Computed values

ScPtGe (space group P63/mmc)
functional: r2SCAN
formation energy: -1.1 eV atom⁻¹

rhombohedral YOCl
functional: r²SCAN+D4
formation energy: -3.5 eV atom⁻¹
measured: YOCl (P4/nmm): formation enthalpy = -1020 kJ/mol, or -3.53 eV/atom (powder, 298 K, oxide melt drop solution calorimetry)